Computed values

Q: What does r2SCAN+rVV10 give for Mn3Sn (space group Fm-3m) (-1.5% uniaxial strain along [001]) (remark: not the ground state; doubtful)?
A: The mean atomic volume is 16.0 Å^3/atom.
In the lab, unstrained Mn3Sn (P63/mmc) shows a volume of 15.77 Å³/atom (diffraction).

Q: What does DFT (r2SCAN) give for Co2InAg3Al4 (space group Amm2, orthorhombic)?
A: The mean atomic volume is 15.1 Å^3/atom.